First-principles data

According to revPBE+D3(BJ), a 2D sheet of C (carbon) (remark: without LO-TO splitting) has a highest phonon wavenumber at q = 0 (without LO–TO splitting) of 1548 cm-1.

Experimentally, unstrained BaTiO3 (R3m) has a highest zone-centre phonon of 522 cm⁻¹ (single crystal, Raman scattering). According to DFT-PBE, rhombohedral barium titanium oxide (R3m, rhombohedral) (ε_biax = +0.8% in the (10-10) plane) (remark: without LO-TO splitting) has a highest phonon wavenumber at q = 0 (without LO–TO splitting) of 553 cm-1.